Benchmark for LuPdIn (P-62m)

Lattice constant c
- calculated, r²SCAN: 3.713 Å
- measured: 3.692 Å (room-temperature powder XRD)
- measured: 3.684 Å (Fe2P type)

Lattice constant a
- calculated, r²SCAN: 7.627 Å
- measured: 7.62 Å (room-temperature powder XRD)